{"formula": "RuIrAgCu", "sg": "#156", "xc": "DFT-LDA", "ΔEf [eV atom⁻¹]": 0.2}
{"formula": "ordered Sn₀.₂₅Si₀.₇₅O₂", "sg": "#71", "xc": "DFT (PBEsol)", "ΔEf [eV atom⁻¹]": -2.4}
{"formula": "AlBNAs", "sg": "R3m", "xc": "DFT (PBEsol)", "ΔEf [eV atom⁻¹]": -0.6}
{"formula": "TaGaN₂", "sg": "#156", "xc": "DFT (PBEsol)", "ΔEf [eV atom⁻¹]": -0.5}
{"formula": "Ni3Ti2S2", "sg": "R-3m", "xc": "r2SCAN meta-GGA", "ΔEf [eV atom⁻¹]": -0.5}
{"formula": "KAuTe", "sg": "#194", "xc": "DFT (PBEsol)", "ΔEf [eV atom⁻¹]": -0.6}
{"formula": "CuSn3", "sg": "P4/mmm", "xc": "SevenNet-l3i5 (machine-learned potential)", "remark": "doubtful: it relaxed to a cell whose proportions differ from the given one's by over 8%", "ΔEf [eV atom⁻¹]": 0.1}
{"formula": "CaPd2P2", "sg": "I4/mmm", "xc": "DFT (PBEsol)", "ΔEf [eV atom⁻¹]": -0.9}
{"formula": "rock-salt HfN", "sg": "Fm-3m", "xc": "MACE-MPA-0 (machine-learned potential)", "ΔEf [eV atom⁻¹]": -1.8, "experiment": "formation enthalpy -373.6 kJ/mol (298 K, Kubaschewski thermochemical tables)"}
{"formula": "TiSiC₂", "sg": "#156", "xc": "DFT-LDA", "remark": "doubtful: it includes the strain energy of another functional's geometry", "ΔEf [eV atom⁻¹]": -0.1}
{"formula": "NiAs-type MgSe", "xc": "PET-OMAD-S (machine-learned potential)", "ΔEf [eV atom⁻¹]": -1.3, "experiment": "MgSe (phase not stated): formation enthalpy -272.9 kJ/mol, or -1.414 eV/atom"}
{"formula": "AgRu₃", "sg": "#139", "xc": "PET-OMat-S (machine-learned potential)", "ΔEf [eV atom⁻¹]": 0.5}
{"formula": "MoVC₂", "sg": "#164", "xc": "r2SCAN meta-GGA", "ΔEf [eV atom⁻¹]": -0.2}
{"formula": "BP", "sg": "#187", "xc": "PET-OMat-S (machine-learned potential)", "ΔEf [eV atom⁻¹]": 0.9, "experiment": "BP (cubic, F-43m): formation enthalpy -29 kcal/mol (295 K, from violet phosphorus)"}
{"formula": "Ca₂NH", "sg": "#166", "xc": "DFT (PBEsol)", "ΔEf [eV atom⁻¹]": -0.9}
{"formula": "Ta2VN3", "sg": "P-62m", "xc": "DFT (PBEsol)", "ΔEf [eV atom⁻¹]": -1.3}
{"formula": "ZrMoNb₂N₄", "sg": "#187", "xc": "DFT-LDA", "remark": "doubtful: it includes the strain energy of another functional's geometry", "ΔEf [eV atom⁻¹]": -1.4}
{"formula": "HgBe₂S₃", "sg": "#156", "xc": "DFT-LDA", "ΔEf [eV atom⁻¹]": -0.8}
{"formula": "CdSe", "sg": "#194", "xc": "MACE-MPA-0 (machine-learned potential)", "ΔEf [eV atom⁻¹]": -0.5, "experiment": "CdSe (hexagonal, P63mc): formation enthalpy -136 kJ/mol"}
{"formula": "BeAlNi₂", "sg": "#225", "xc": "MS2", "ΔEf [eV atom⁻¹]": -0.5}
{"formula": "TiTaC₂", "sg": "#141", "xc": "r2SCAN meta-GGA", "ΔEf [eV atom⁻¹]": -1.0}
{"formula": "K₄IF₃", "sg": "#221", "xc": "PBE+D3(BJ)", "ΔEf [eV atom⁻¹]": -2.4}
{"formula": "TiRuPtSi₂", "sg": "#119", "xc": "PBE+SOC", "remark": "doubtful: it includes the strain energy of another functional's geometry", "ΔEf [eV atom⁻¹]": -0.6}
{"formula": "NaCl-type ScAs", "xc": "DFT (PBE)", "ΔEf [eV atom⁻¹]": -1.4, "experiment": "formation enthalpy -65.2 kcal/mol, or -1.41 eV/atom (NaCl structure)"}
{"formula": "InAl2P2Sb", "sg": "P3m1", "xc": "PET-OMAD-S (machine-learned potential)", "ΔEf [eV atom⁻¹]": -0.3}
{"formula": "NaN₃", "sg": "#166", "xc": "PET-OMAD-S (machine-learned potential)", "ΔEf [eV atom⁻¹]": -0.2, "experiment": "formation enthalpy 21.71 kJ/mol (298 K)"}
{"formula": "TiMo₂", "sg": "#139", "xc": "PET-MAD-S 1.6 (machine-learned potential)", "ΔEf [eV atom⁻¹]": -0.2}
{"formula": "Al4PN3", "sg": "R3m", "xc": "LAK", "remark": "doubtful: it includes the strain energy of another functional's geometry", "ΔEf [eV atom⁻¹]": -1.1}
{"formula": "CaCl₂", "sg": "#225", "xc": "r2SCAN meta-GGA", "ΔEf [eV atom⁻¹]": -2.7, "experiment": "CaCl2 (Pnnm): formation enthalpy -190 kcal/mol"}
{"formula": "ordered Sn₀.₅Si₀.₅O₂", "sg": "#82", "xc": "r2SCAN meta-GGA", "ΔEf [eV atom⁻¹]": -2.2}
{"formula": "TaIrCo₂", "sg": "#123", "xc": "DFT (PBEsol)", "ΔEf [eV atom⁻¹]": -0.4}
{"formula": "Al₃NSb₂", "sg": "#119", "xc": "DFT (PBE)", "ΔEf [eV atom⁻¹]": -0.1}